{"formula": "Mn3OsB", "sg": "P4mm", "xc": "r2SCAN", "shear modulus [GPa]": 76, "Young's modulus [GPa]": 194}
{"formula": "monoclinic Na7AgPd4Te8 (sodium silver palladium telluride)", "sg": "No. 8", "xc": "r2SCAN+rVV10", "shear modulus [GPa]": 10.6, "Young's modulus [GPa]": 28.8}
{"formula": "monoclinic CsCuZnF6 (cesium copper zinc fluoride)", "sg": "No. 8", "xc": "r2SCAN+U", "volume [Å³/atom]": 15.0}
{"formula": "cubic Fe-Ni-Al compound FeNiAl2", "sg": "No. 225", "xc": "r2SCAN", "formation energy [eV/atom]": -0.45, "measured": "AlFe0.5Ni0.5 (alloy, Pm-3m): formation enthalpy -89 kJ/mol (high-temperature direct synthesis calorimetry)"}
{"formula": "orthorhombic ScW4B (scandium tungsten boride)", "sg": "No. 59", "xc": "r2SCAN", "density [g/cm³]": 14.23, "energy above competing phases [meV/atom]": 64, "cohesive energy [eV/atom]": 7.18, "states at Fermi level [per eV per atom]": 0.43}
{"formula": "trigonal CaMgCu2As2 (calcium magnesium copper arsenide)", "sg": "No. 164", "xc": "HSE06, on r2SCAN's cells", "HSE06 gap's slope with pressure [meV per GPa]": 1.7, "HSE06 gap's slope with the logarithm of the volume [eV]": -0.12}
{"formula": "tetragonal Mn2GaGe (manganese gallium germanide)", "sg": "No. 139", "case": "double counting: fixed, kelvin: 600", "xc": "r2SCAN+DMFT at 600 K with a fixed double counting, paramagnetic", "paramagnet's gap by DMFT [eV]": 0.0, "paramagnet's largest lasting local moment along one axis by DMFT [μB]": 2.98, "largest instantaneous local moment along one axis by DMFT [μB]": 3.27}
{"formula": "tetragonal GaGeF7", "sg": "No. 131", "xc": "r2SCAN+rVV10", "calculated band gap [eV]": 5.52}
{"formula": "orthorhombic Li-Y-Co-Al compound LiYCo2Al2", "sg": "No. 44", "xc": "r2SCAN", "volume [Å³/atom]": 16.0}
{"formula": "AgAs3", "sg": "I-42d", "xc": "r2SCAN+rVV10", "shear modulus [GPa]": 20, "Young's modulus [GPa]": 54}
{"formula": "monoclinic Cs2MnInCrAsF6", "sg": "No. 4", "xc": "r2SCANh", "formation energy [eV/atom]": -2.48}
{"formula": "inverse spinel magnesium orthotitanate", "sg": "No. 74", "xc": "HSE06", "calculated least direct gap [eV]": 4.40}
{"formula": "trigonal Y4TiSb5 (yttrium titanium antimonide)", "sg": "No. 164", "xc": "r2SCAN+rVV10", "volume [Å³/atom]": 28.3}
{"formula": "rhombohedral BaCl2 (barium chloride)", "sg": "No. 166", "xc": "r2SCAN+rVV10", "bulk modulus [GPa]": 17, "measured": "BaCl2 (Pnma): bulk modulus 47.2 GPa"}
{"formula": "hexagonal Zr3Ti3Cr6Ge5Si", "sg": "No. 189", "xc": "r2SCAN", "volume [Å³/atom]": 15.8}
{"formula": "monoclinic CrWF6 (chromium tungsten fluoride)", "sg": "No. 11", "case": "(0 1 0) surface", "xc": "r2SCAN+U", "remark": "perhaps lowered by a distortion", "surface energy [J/m2]": 0.68}